{"compound": "ZnPt3CaSr", "space_group": "R3m", "system": "pressure: 20 GPa", "method": "rMS-RPBEl", "atomic volume [Å3/atom]": 16.8}
{"compound": "Ta3NbAsN3", "space_group": "Cm", "method": "PET-OMAD-S (machine-learned potential)", "atomic volume [Å3/atom]": 12.3}
{"compound": "La3Ag2LiO6", "space_group": "C2/m", "method": "r²SCAN", "atomic volume [Å3/atom]": 19.0}
{"compound": "LiAlGe", "space_group": "F-43m", "method": "r²SCAN", "atomic volume [Å3/atom]": 17.7, "measured": "volume 17.81 Å³/atom (293 K, diffraction)"}